DFT results

Calculations on Ta2Nb3Au (Cmmm) with SevenNet-l3i5 (machine-learned potential) yield an incompressibility of 180 GPa.
Calculations on the (11-20) surface plane of CsYMnBr6 (cesium yttrium manganese bromide) (#149) (film 10.5 angstroms in thickness) with DFT (PBEsol) yield a calculated band gap of 2.0 eV.
Calculations on Cd4MgSTe4 (#1) with hybrid DFT (HSE06) yield a calculated band gap of 1.7 eV.
Calculations on palladium replacing copper in Ag-Cu-Ni-Sn compound AgCuNiSn (#40) (1 out of 8) with vdW-DF-cx (remark: doubtful: it includes the strain energy of another functional's geometry) yield a ΔE_sub of -0.8 eV.
Calculations on chlorine replacing sulfur (2-fold site) in a sheet of Sn2S3 (tin sulfide) (1 out of 18) with DFT (r2SCAN) yield a lattice constant a of 3.705 Å, a unit-cell parameter b of 10.70 Å, a separation of the outermost nuclei along the surface normal of 3.959 Å, a mean dopant–neighbour distance over the 2 closest atoms of 2.725 Å and a ΔA_atom/A_atom of 0.224 %.
Calculations on the (010) surface of CuIn3 (P21/m) (15.8 Å film) with HSEsol yield a density of states N(E) averaged over approximately EF ± 0.2 eV of 0.333 states/eV per atom.
Calculations on Cs2ZnPo2 (#15) with HISS yield a calculated largest spacing between adjacent energy levels near the Fermi level of 2.326 eV and a calculated energy separation between the highest filled and lowest empty states of 2.326 eV.
With DFT (PBEsol), we obtain for chlorine replacing selenium (site 1 of 2) in Sc8As3PSe4 (#166) (1 out of 8) a density of states N(E) averaged over approximately EF ± 0.4 eV of 0.416 states/eV per atom.
Calculations on a neutral Zr vacancy (4-fold site) in Zr3Ge2 (P4/mbm) (30-atom cell) with DFT (r2SCAN) yield a mean outward displacement of first-shell atoms from the defect site of -0.004 Å and a maximum displacement of a host atom from its unrelaxed position of 0.170 Å.
With LAK, we obtain for AgGaSeS (#7) (remark: doubtful: it includes the strain energy of another functional's geometry) an enthalpy of formation of -0.7 eV atom⁻¹.
Calculations on LaRu2GeN (#63) with rev-vdW-DF2 (remark: doubtful: it includes the strain energy of another functional's geometry) yield an enthalpy of formation of -0.6 eV atom⁻¹.
Calculations on the (100) surface plane of Zn2SnSiAs4 (#121) (film 14.2 angstroms in thickness) with DFT (PBEsol) yield an IP of 5.0 eV.
Calculations on the (10-10) surface plane of Bi (#194) (film 9.3 angstroms in thickness) with DFT (r2SCAN) (remark: doubtful) yield a density of states N(E) averaged over approximately EF ± 0.2 eV of 0.225 states/eV per atom.
With rev-vdW-DF2, we obtain for SrPdMnGe2 (strontium palladium manganese germanide) (#119) a total magnetic moment per atom of 0.6 μB per atom.
Calculations on CdAs2 (cadmium arsenide) (#98) with hybrid DFT (HSE06) yield a calculated largest spacing between adjacent energy levels near the Fermi level of 0.929 eV and a calculated energy separation between the highest filled and lowest empty states of 0.929 eV. Measurements on it find a band gap of 1.0 eV (approximate value, crystalline).
Calculations on the W-Cr compound WCr (#129) with MS-PBEl yield a density of states N(E) averaged over approximately EF ± 0.2 eV of 0.508 states/eV per atom and an avg. Fermi velocity vF of 4.068 10⁵ m/s.
With HSEsol, we obtain for Cu2NiO3 (copper nickel oxide) (#59) (remark: not the ground state) a largest on-site spin moment of 1.729 Bohr magnetons.
With r²SCAN+rVV10, we obtain for Pb4SnS3Se2 (#8) a calculated lowest direct bandgap of 0.580 eV.
Calculations on Rh substituting for Ta (14-fold site) in Ta2Se (P4/nmm) (1 in 16) with rVV10 yield a lattice constant a of 3.382 Å, a cell parameter along the c axis of 10.31 Å, a mean dopant–neighbour distance over the 14 closest atoms of 3.053 Å and a relative change in volume per atom of -0.549 %.
Calculations on Zn2In2S5 (zinc indium sulfide) (#160) with HSE06+D3(BJ) (remark: doubtful: it includes the strain energy of another functional's geometry) yield an enthalpy of formation of -0.8 eV atom⁻¹.
With DFT (r2SCAN), we obtain for the (110) surface plane of C54-TiSi2 (film 6.2 angstroms in thickness) an E_vac − EF of 4.9 eV. Experiment gives TiSi2 (Fddd) a work function of 4 eV.
With HSE03, we obtain for the (10-10) surface plane of Hf-Cu-Al compound HfCu2Al (#194) (film 10.8 angstroms in thickness) a density of states N(E) averaged over approximately EF ± 0.2 eV of 0.405 states/eV per atom.
With hybrid DFT (HSE06), we obtain for a neutral silver-on-aluminum antisite defect (site 4 of 4) in Ag-Ga-Al compound AgGa2Al5 (#12) (32-atom simulation cell) a density of states N(E) averaged over approximately EF ± 0.4 eV of 0.302 states/eV per atom.
Calculations on a sheet of Ga2SeS (P2/m) (2 layers) with GW (G0W0@PBEsol) yield a calculated lowest direct bandgap of 3.019 eV.
With r²SCAN+rVV10, we obtain for Ti2GeN (R-3m) a density of states N(E) averaged over approximately EF ± 0.4 eV of 0.639 states/eV per atom.
With DFT (PBEsol), we obtain for niobium replacing titanium (12-fold site) in Ti4Ga2AlGe5 (titanium gallium aluminum germanide) (#5) (1 out of 16) a ΔE_sub of 0.2 eV.
Calculations on Li2MnTeO6 (#5) with hybrid DFT (HSE06) yield a calculated largest spacing between adjacent energy levels near the Fermi level of 3.830 eV, a calculated energy separation between the highest filled and lowest empty states of 3.830 eV and a largest on-site spin moment of 2.754 Bohr magnetons.
With DFT (r2SCAN), we obtain for BaSrCaPbSe4 (#10) a mean nearest-neighbour (NN) distance of strontium for a coordination number of 6 of 3.196 Å and a mean nearest-neighbour (NN) distance of barium for a coordination number of 6 of 3.199 Å.
Calculations on ytterbium replacing calcium (site 1 of 2) in Ca2InGaN2 (calcium indium gallium nitride) (#99) (1 out of 8) with DFT (r2SCAN) (remark: doubtful: a missing or small moment may come from starting with too little spin, or none) yield a lattice constant a of 3.607 Å, a cell parameter along the c axis of 7.785 Å, a mean dopant–neighbour distance over the 5 closest atoms of 2.452 Å and a relative change in volume per atom of -0.891 %.
Calculations on A15 Ta3Si (Pm-3n) with DFT (PBEsol) yield an average volume per atom of 16 A^3/atom.
With DFT (r2SCAN), we obtain for the (100) surface plane of Ag2GaBO4 (#82) (film 12.1 angstroms in thickness) an IP of 5.7 eV.
With DFT (PBEsol), we obtain for the Ta-Rh compound TaRh3 (#166) an average volume per atom of 14 A^3/atom. Measurements on TaRh3 (Pm-3m) find a volume of 14.38 Å³/atom (diffraction).